Formula  Space group  observed  Functional  Result
ZnAl2S4  Pm  ZnAl2S4 (Fd-3m): band gap 3.5 eV (single crystal, 300 K, optical absorption edge)  HSE06  theoretical least direct gap 3.03 eV; theoretical band gap with spin-orbit coupling 3.03 eV
TeCl  C2/m  -  HSE06  theoretical least direct gap 1.58 eV; theoretical band gap with spin-orbit coupling 1.49 eV; theoretical least direct gap with spin-orbit coupling 1.53 eV
UBa₂Rb₂S₆  #12  -  HSE06  theoretical least direct gap 2.40 eV; theoretical band gap with spin-orbit coupling 2.17 eV; theoretical least direct gap with spin-orbit coupling 2.19 eV
CuKBr₂F  #11  -  HSE06  theoretical least direct gap 2.20 eV